## BaIn2O4 (space group P21/c)
r2SCANh results
volume: 14.7 Å³/atom
experiment: volume = 14.68 Å³/atom (diffraction)

## Au3YS3 (space group P6_3/mmc)
r2SCAN+rVV10 results
volume: 23.1 Å³/atom

## CoCu2GeAs3 (space group Pc)
r2SCAN+rVV10 results
volume: 15.2 Å³/atom

## Ga2TaO5 (space group P21/c), no spin
r2SCAN meta-GGA results
volume: 11.7 Å³/atom

## Mg4BAsSe4 (space group P3m1)
r2SCAN+rVV10 results
volume: 18.8 Å³/atom

## MnLaBaF7 (space group P2_12_12_1)
r2SCAN+U results
volume: 15.2 Å³/atom

## Fe2O(SO4)2·8H2O (space group P-1)
r2SCAN+U+rVV10 results
volume: 10.2 Å³/atom

## YAuF6 (space group P4212)
r2SCAN meta-GGA results
volume: 14.2 Å³/atom

## GeSbSe (space group Pnna)
r2SCAN+rVV10 results
volume: 29.7 Å³/atom

## NbGe5 (space group P21/c)
r2SCAN meta-GGA results
volume: 19.9 Å³/atom

## MnTl3O6 (space group Ibca)
r2SCAN+U+rVV10 results
volume: 13.6 Å³/atom

## MnAs2O4 (space group P4_2/mbc)
r2SCAN meta-GGA results
volume: 15.1 Å³/atom

## VCsF5 (space group Pnma)
r2SCAN+U results
volume: 17.4 Å³/atom

## MoY2N3 (space group Pnma)
r2SCAN meta-GGA results
volume: 12.8 Å³/atom

## Mn5Ir3 (space group Cmmm)
r2SCAN meta-GGA results
volume: 13.8 Å³/atom

## Cu3NiO4 (space group P-1)
r2SCAN+U results
volume: 10.1 Å³/atom

## Zn3O (space group Pc)
r2SCAN meta-GGA results
volume: 13.6 Å³/atom

## MgMn2SbN (space group P4/mmm)
r2SCAN meta-GGA results
volume: 15.5 Å³/atom

## NiScRhO5 (space group P21/c)
r2SCAN+U results
volume: 10.0 Å³/atom

## ZrOS (space group P213)
r2SCAN+rVV10 results
volume: 15.5 Å³/atom
experiment: volume = 15.40 Å³/atom (diffraction)

## TmWO7P (space group P2_1)
r2SCAN+rVV10 results
volume: 12.9 Å³/atom

## beta-MoFeO4
r2SCAN+U results
volume: 13.8 Å³/atom

## La3Ru7 (space group P21/m)
r2SCAN meta-GGA results
volume: 20.9 Å³/atom

## MnFeF5 (space group Pnma)
r2SCAN+U results
volume: 13.2 Å³/atom